DFT results

* monoclinic HfPtSe4 (space group #10), (100)-plane biaxial strain: -1.2%: PBE+D3(BJ) lattice constant a 5.956 Å, lattice constant b 3.696 Å, lattice constant c 6.027 Å, density 8.635 g/cm³, mean distance to the nearest neighbour 2.571 Å, shortest distance from Se to its first shell of neighbours 2.540 Å
* Bi2InSbSe6, sheet: r²SCAN calculated smallest direct gap 1.344 eV
* tetragonal BaPbTiSnO6 (space group #129): GGA-PBE (remark: doubtful) hole mass (harmonic mean over directions) 1.501 m_e
* monoclinic NiWO4 (space group #13), ferromagnetic: DFT-LDA calculated band gap 0.22 eV; vs experiment: NiWO4 (P2/c): optical gap 3.0 eV (from a Tauc plot that assumes an indirect gap, at room temperature, by optical absorption, on a platelet of compacted powder)